Simulation summary

At the DFT-PBEsol level, ZrAl [P4/mmm] shows a volume of 19 Å³/atom.
At the DFT (LDA) level, the (010) surface of lanthanum yttrium oxide (LaYO<sub>3</sub>) [P2<sub>1</sub>/m] (7.6 Å film) (remark: doubtful: it includes the strain energy of another functional's geometry) shows a surface energy of 1.3 J/m2.
At the DFT-PBEsol level, a neutral indium-site vacancy in rock-salt indium monotelluride (32-atom cell) shows a density of states within about 0.4 eV of the Fermi level of 0.404 states/eV per atom.
According to DFT-r2SCAN, an indium substitutional on tin in TiSn<sub>3</sub>S<sub>8</sub> [R-3m] (1 in 6) has a lattice constant a of 7.434 Å, a lattice constant c of 17.41 Å, a mean distance from the doped site to its 6 nearest neighbours of 2.627 Å and a change in volume per atom of 0.388 %.
At the SevenNet-0+D3(BJ) (machine-learned potential) level, the (11-20) surface of Ga2AlN3 [P3m1] (9.5 Å film) shows a surface energy of 2.2 J/m2.
According to PBE+D3(BJ), Ga2SSe [P-6m2] has a lattice constant a of 3.694 Å, a lattice constant c of 15.62 Å, a density of 4.508 g/cm³, a mean distance to the nearest neighbour of 2.416 Å and a mean distance from S to its 3 nearest neighbours of 2.380 Å.
In the lab, SiO2 (P41212) shows a bulk modulus of 16.4 GPa (α-cristobalite, 298 K, adiabatic). At the PBE+D3(BJ) level, alpha-cristobalite silica shows a bulk modulus of 21 GPa.
According to DFT-PBEsol, the (110) surface of chalcopyrite BeSiAs<sub>2</sub> (3.8 Å film) has an electron affinity of 4.4 eV.
According to vdW-DF-cx, barium strontium hafnium oxide (BaSrHf2O6) [Cmmm] has a volume of 14 Å³/atom.
At the DFT-HSE06 level, a two-dimensional crystal of GeSb<sub>2</sub>Se<sub>2</sub>Te<sub>2</sub> [R3m] (1 layer) (remark: doubtful) shows an ionization energy of 6.1 eV.
According to DFT-PBEsol, the (110) surface of Heusler VMn2Al [Fm-3m] (4.1 Å film) (remark: doubtful) has a mean distance to the nearest neighbour of 2.351 Å, a distance between the film's outermost nuclei of 2.709 Å and a shortest distance between two atoms of 2.297 Å.
At the SevenNet-l3i5 (machine-learned potential) level, Ti2GeSi3 [P2/c] shows a volume of 15 Å³/atom.
According to DFT-PBEsol, Fe<sub>2</sub>PtPd [Pmmm] has a volume of 13 Å³/atom.
Experiment gives ScAlO3 (Pnma) a volume of 9.30 Å³/atom (293 K, diffraction). At the DFT-PBEsol level, ScAlO3 [R3c] shows a volume of 10 Å³/atom.
At the DFT-PBEsol level, the (11-20) surface of CdHgTe<sub>2</sub> [R3m] (4.6 Å film) shows a surface energy of 0.2 J/m2.
According to DFT-HSE06, a (110) film of KF (about 11 Å thick) has an ionization energy of 7.1 eV.
According to DFT-PBEsol, Li<sub>16</sub>TaNbP<sub>8</sub>O [R3] has a theoretical widest gap near the Fermi level of 1.783 eV and a theoretical gap between filled and empty levels of 1.783 eV.
At the PBE0@PBE level, a two-dimensional crystal of InGa<sub>5</sub>Te<sub>6</sub> [Cm] (2 layers) shows a theoretical band gap of 2.2 eV.
According to DFT-r2SCAN, a two-dimensional crystal of GST124 (GeSb<sub>2</sub>Te<sub>4</sub>) [R3m] (2 layers) (remark: doubtful) has an electron affinity of 4.1 eV.
According to PET-OMat-S (machine-learned potential), Zn<sub>3</sub>TeN<sub>4</sub> [Pmn2<sub>1</sub>] has a formation energy of 0.2 eV/atom.
At the WC level, a two-dimensional crystal of HfSeTe (under +4.8% of biaxial strain in its plane) (remark: doubtful) shows an ionization energy of 5.2 eV.
At the DFT-r2SCAN level, B<sub>2</sub>PN [Cm] shows a volume of 9 Å³/atom.
According to DFT-PBEsol, the (11-20) surface of InBP2 [R3m] (9.1 Å film) has a surface energy of 0.2 J/m2.
At the SevenNet-l3i5 (machine-learned potential) level, MnReGe2 [P21] shows a volume of 15 Å³/atom.